Simulation summary

Crystal & Space group & System & expt. & Functional & Remark & Result \\
\hline
delta2-molybdenum mononitride & - & +1% strain applied along the [0001] axis & - & r2SCAN meta-GGA & - & electronic density of states near the Fermi level (within about 0.2 eV) 0.822 states/eV per atom; average Fermi velocity 3.520 10⁵ m/s \\
TiPt2S2Se4 & - & two-dimensional structure, uniaxial Δa/a0 = -2%, with a the shortest lattice vector & - & SCAN & doubtful & EA 4.9 eV \\
MgO (magnesium oxide) & F-43m & - & MgO (Fm-3m): volume 9.35 Å³/atom (300 K, diffraction) & SCAN & - & atomic volume 12 Å3/atom \\
Li4Cd2SnGeS8 & Pm & at 1 GPa & - & r2SCAN meta-GGA & - & length of lattice vector a 6.420 Å; b-axis lattice constant 7.845 Å; unit-cell parameter c 6.850 Å; theoretical density 3.371 g/cm³; average distance from each atom to its closest neighbor 2.351 Å; d_min(Ge–first shell) 2.214 Å \\